DFT results

Calculations on zirconium(IV) silicate (ZrSiO4) [I41/a, tetragonal] (lattice fixed to that of ZrGeO4) with MS-PBEl yield a calculated E_gap of 4.29 eV. Measurements on unstrained ZrSiO4 (amorphous) find a band gap of 6.0 eV.
Calculations on sodium rhodium selenide (NaRhSe2) [R3m, rhombohedral] (lattice fixed to that of AgRhSe2) with HSE yield a calculated E_gap of 1.71 eV.
Calculations on hafnium zirconium oxide (Hf3ZrO8) [P1, triclinic] with revPBE0 yield a calculated E_gap of 6.56 eV.
Calculations on rubidium gold iodide (Rb2AuI) [Fm-3m, cubic] (lattice fixed to that of Cs2AuI) with HSE yield a calculated E_gap of 3.23 eV.
Calculations on PbSn4SeTe4 [I4mm, tetragonal] ((100) biaxial strain, ε = +3%) with HSE yield a calculated E_gap of 0.25 eV.
Calculations on magnesium manganese mercury telluride (Mg2MnHgTe4) [P3m1, trigonal] (lattice fixed to that of Mg2CdHgTe4) with TASK yield a calculated E_gap of 1.20 eV.
With SCAN, we obtain for barium calcium phosphide (BaCa2P2) [P-3m1, trigonal] ([11-20] axis strained uniaxially by +3%) a calculated E_gap of 1.75 eV.
Calculations on scandium oxide (Sc6O) [P-31m, trigonal] ([0001] axis strained uniaxially by -4.5%) with AM05 yield a calculated E_gap of 0.00 eV.
With r²SCAN, we obtain for intermetallic NbNi2Ag [P4/mmm, tetragonal] a calculated E_gap of 0.00 eV.
Calculations on B3As2Sb [I-4m2] (+4.5% shear strain between [001] and [110]) with HSE yield a calculated E_gap of 1.21 eV.
With GGA-PBEsol, we obtain for magnesium carbodiimide (MgCN2) [R-3m, rhombohedral] a calculated E_gap of 3.64 eV.
Calculations on Ga2AsSb [Cm] (-3% uniaxial strain along [100]) with CAM-B3LYP yield a calculated E_gap of 2.97 eV. As measured, unstrained GaAs0.5Sb0.5 (alloy, F-43m) has a band gap of 0.81 eV.
With HSE, we obtain for La2Co4Sb3As [Amm2, orthorhombic] (remark: doubtful: it relaxed to a cell whose proportions differ from the given one's by over 8%) a calculated E_gap of 0.00 eV.
With r²SCAN50, we obtain for thallium(I) hexafluoroantimonate (TlSbF6) [C2/m, monoclinic] a calculated E_gap of 8.06 eV.
With r²SCAN+rVV10, we obtain for SnGe3Si [Imm2, orthorhombic] (remark: doubtful: the gap is so narrow that the bands may be crossed or inverted) a calculated E_gap of 0.07 eV.
Calculations on praseodymium nickel silicide (PrNiSi2) [Amm2, orthorhombic] with r²SCAN yield a calculated E_gap of 0.00 eV.
With HISS, we obtain for BiGa2Al3As6 [P3m1] (on the lattice of InGa2Al3As6) a calculated E_gap of 0.67 eV.
Calculations on rhombohedral BaTiO3 [R3m] with HSE yield a calculated E_gap of 3.80 eV. Experimentally, BaTiO3 (P4mm) has a band gap of 3.2 eV (undoped).
Calculations on lanthanum manganese silicide (LaMnSi3) [I4mm, tetragonal] with HSE12s yield a calculated E_gap of 0.00 eV.
With HSE, we obtain for intermetallic Co3CuAl4 [P4/mmm, tetragonal] a calculated E_gap of 0.00 eV.
With r²SCANh, we obtain for aluminium monoselenide (AlSe) [R-3m, rhombohedral] a calculated E_gap of 1.93 eV.
With HSE, we obtain for m-zirconium(IV) oxide (external pressure of 5 GPa) a calculated E_gap of 5.42 eV. As measured, ZrO2 (P21/c) at ambient pressure has a band gap of 5.5 eV.
Calculations on Hg2Zn3STe4 [R3m, rhombohedral] with HSE yield a calculated E_gap of 0.48 eV.
Calculations on Ti2IrAl3 [R-3m] with GGA-PBEsol yield a calculated E_gap of 0.00 eV.